Calculated properties

AuCaBaAs in F-43m, using the BaCaAuSb cell parameters | r²SCAN | calculated lowest direct band-gap energy E_dir: 1.153 eV
CuAlTi2 in P4/mmm, using the Ti2AlAg cell parameters | N12 | net magnetization: 0.00 μ_B/atom
Pt2S2SeTe in P1 | HSE06+D3(BJ) | calculated Eg: 0.00 eV
cubic perovskite calcium tin oxide | r²SCAN | V/N: 13.0 Å^3/atom; vs lab value: volume 10.97 Å³/atom (diffraction)
scandium trifluoride in P-3m1 | PBEsol | V/N: 11.9 Å^3/atom; vs lab value: ScF3 (Pm-3m): volume 16.15 Å³/atom (300 K, diffraction)
YClBr2 in C2/m | LDA (remark: doubtful) | hole effective mass mh* harmonically averaged over directions: 1.282 m_e
B20 RuGe | GW (G₀W₀@HSE06) (remark: doubtful) | calculated Eg: 0.54 eV; vs lab value: band gap 0.15 eV (B20 cubic, ceramic, electrical resistivity)
ZnRuK2C6N6 in Fm-3m | MACE-MPA-0 (machine-learned potential) | V/N: 18.8 Å^3/atom
Pd3Rb2Se4 in Fmmm | PBEsol (remark: doubtful) | hole effective mass mh* harmonically averaged over directions: 0.948 m_e
NbTiCN in P2/m | HISS | DOS near EF (about ±0.2 eV): 0.255 states/eV per atom
In3AlN4 in R3m | optPBE-vdW | V/N: 14.8 Å^3/atom
Sn3S2Se4 in P-3m1, +4.5% equibiaxial strain in (0001), other strain components zero | r2SCAN+D3(BJ) (remark: without LO-TO splitting) | maximum zone-center phonon frequency (no LO-TO splitting): 294 cm-1
HfSi2O6 in Cm | PBEsol | hole effective mass mh* harmonically averaged over directions: 1.744 m_e | G_VRH: 87.95 GPa | aggregate Young's modulus Y (VRH): 228.7 GPa | Poisson's ratio from the Hill-averaged bulk and shear moduli: 0.300 | longitudinal acoustic velocity (polycrystalline average): 7.014 km/s
Ta2SbAsO10 in P-4 | PBEsol | electron band mass: 0.55 m_e
Nb3TaC2N2 in P3m1 | BEEF-vdW | calculated Eg: 0.00 eV
Rb2PdH2 in I4/mmm | PBEsol | C13: 6.96 GPa | C33: 33.80 GPa | C44: 4.85 GPa | Poisson's ratio from the Hill-averaged bulk and shear moduli: 0.283 | longitudinal acoustic velocity (polycrystalline average): 2.608 km/s | transverse elastic wave velocity in the polycrystal: 1.435 km/s
Hg2Cd5S6Se in Imm2 | PET-OMat-S (machine-learned potential) (remark: without LO-TO splitting) | maximum zone-center phonon frequency (no LO-TO splitting): 269 cm-1
VTa3C4 in Pm-3m | RPA@r2SCAN | TaC–VC mixing energy (Fm-3m endmembers as reference): 8.081 meV per atom
Hg2Zn2SSeTe2 in Fmm2 | PBEsol | G_VRH: 18.70 GPa | aggregate Young's modulus Y (VRH): 50.19 GPa | ω_max(Γ) of the simulation cell: 261.9 cm-1 | Hg4SSeTe2–Zn4SSeTe2 mixing energy (I-42m endmembers as reference): 13.05 meV per atom | Poisson's ratio from the Hill-averaged bulk and shear moduli: 0.342 | longitudinal acoustic velocity (polycrystalline average): 3.371 km/s
ZnNaCsS2 in I-4m2 | TPSS | V/N: 25.9 Å^3/atom
CaAl2SiSn in P3m1 | PBEsol | wavenumber of the lowest-lying optical phonon at the Brillouin zone centre (negative if imaginary): 79.46 cm-1 | 300 K lattice-scattering resistivity in the basal plane: 37.75 μΩ-cm | 300 K lattice-scattering resistivity along c: 128.0 μΩ-cm | electron-phonon coupling parameter: 0.337 | electron mean free path λ (300 K): 7.696 nm
RuCd2 in I4/mcm, on the lattice of RuSn2 | PBEsol | DOS near EF (about ±0.4 eV): 0.740 states/eV per atom | ω_max(Γ) of the simulation cell: 250.6 cm-1 | directionally averaged bare plasma frequency: 4.636 eV | in-plane Drude plasma frequency: 4.706 eV | Drude ħω_p (c-axis component): 4.492 eV | mean ρ0 × λ over crystal directions: 10.98 10⁻¹⁶ Ω m²
AgCu4Y in F-43m | HSE06 (remark: without LO-TO splitting) | maximum zone-center phonon frequency (no LO-TO splitting): 258 cm-1
PdScP in F-43m | PBEsol | wavenumber of the lowest-lying optical phonon at the Brillouin zone centre (negative if imaginary): 227.8 cm-1 | birefringence (ne − no): 0.000